Computed values

HSE12 run on Fe-In compound FeIn₅ (I4/mcm, #140) (remark: doubtful) finished: cell volume per atom = 24.1 Å3/atom
MACE-MPA-0 (machine-learned potential) run on Nb₃NiO₈ (niobium nickel oxide) (Cm, #8) finished: cell volume per atom = 13.8 Å3/atom
GGA-PBEsol run on Ca-La-Ga-Pb compound CaLaGaPb (Amm2, #38) finished: cell volume per atom = 29.2 Å3/atom
GFN1-xTB (tight binding) run on Si3GeC4 (Cm), Cm order with 33% unlike pairs finished: cell volume per atom = 11.5 Å3/atom
r2SCAN+D3(BJ) run on TiSn₂Se₅S (Cm, #8) finished: cell volume per atom = 24.6 Å3/atom
HSE06 hybrid DFT run on Co-Au-Sn compound Co₃AuSn₆ (R3̄m, #166) finished: cell volume per atom = 19.1 Å3/atom
GGA-PBEsol run on Ga₄InP₂As₃ (Imm2, #44), under biaxial strain of -1.5% in the (001) plane finished: cell volume per atom = 22.3 Å3/atom
r2SCAN meta-GGA run on Ti-Ta-Cu compound Ti₂TaCu₆ (P6/mmm, #191) finished: cell volume per atom = 13.2 Å3/atom
BEEF-vdW run on Ba₂GeO₄ (dibarium germanate) (I4/mmm, #139) finished: cell volume per atom = 15.5 Å3/atom
rigid-ion Morse (force field) run on BaSr₂Zn₃O₆ (barium strontium zinc oxide) (C2, #5) finished: cell volume per atom = 15.9 Å3/atom
r2SCAN+D3(BJ) run on Ti2SnPtS8 (P2/m), +1% biaxial strain in the (001) plane finished: cell volume per atom = 20.4 Å3/atom
PBEsol+SOC run on Cu-Sn compound Cu₃Sn (I4/mmm, #139) finished: cell volume per atom = 13.8 Å3/atom [measured: Cu3Sn (Cmcm): volume = 14.28 Å³/atom (293 K, diffraction)]
PET-OMAD-S (machine-learned potential) run on GaInPSb (Pmmm, #47) finished: cell volume per atom = 21.1 Å3/atom
HSE06 hybrid DFT run on La₃Y₂ScO₉ (lanthanum yttrium scandium oxide) (P3m1, #156) finished: cell volume per atom = 14.5 Å3/atom
r2SCAN-L run on PbCdSn2Se4 (P2/m) finished: cell volume per atom = 27.1 Å3/atom
DFT-LDA run on CdBiI (cadmium bismuth iodide) (P2₁/m, #11) finished: cell volume per atom = 33.7 Å3/atom